{"formula": "HgTe (mercury telluride)", "sg": "F4̄3m", "case": "pressurized to 1 GPa", "lab value": "HgTe (F-43m) at ambient pressure: volume = 33.50 Å³/atom (diffraction)", "xc": "r²SCAN", "volume [Å³ per atom]": 34.7}
{"formula": "Lu₂PbI₂", "sg": "R3̄m", "case": "-0.75% equibiaxial strain in (0001)", "xc": "rVV10", "volume [Å³ per atom]": 34.2}
{"formula": "CaCuGa₂Ge", "sg": "I4mm", "xc": "r²SCAN", "volume [Å³ per atom]": 18.3}
{"formula": "BaCaBeSb2", "sg": "Cmc21", "case": "+1.6% biaxial strain in the (100) plane", "xc": "HISS", "volume [Å³ per atom]": 30.6}
{"formula": "Ca2Cu2PAs", "sg": "P-6m2", "xc": "PBEsol", "volume [Å³ per atom]": 18.6}
{"formula": "Sb2S2Se", "sg": "R-3m", "case": "at 3 GPa", "xc": "LDA", "volume [Å³ per atom]": 22.4}
{"formula": "ordered W₀.₂₅Mo₀.₇₅", "sg": "Immm", "xc": "HISS", "volume [Å³ per atom]": 15.4}
{"formula": "Sn₂Bi₂STe₄", "sg": "P3̄m1", "xc": "r2SCAN+rVV10", "volume [Å³ per atom]": 31.8}
{"formula": "ordered Mg₀.₂Cd₀.₈O", "sg": "I4/m", "case": "+1% equibiaxial strain in (100)", "xc": "r²SCAN", "volume [Å³ per atom]": 12.5}
{"formula": "Ba₂AgAu", "sg": "P3m1", "xc": "WC", "volume [Å³ per atom]": 39.0}
{"formula": "ZrV₂CN₂", "sg": "Imm2", "xc": "SOGGA", "volume [Å³ per atom]": 9.8}
{"formula": "Cu2Zn3", "sg": "P-3m1", "xc": "AM05", "volume [Å³ per atom]": 14.0}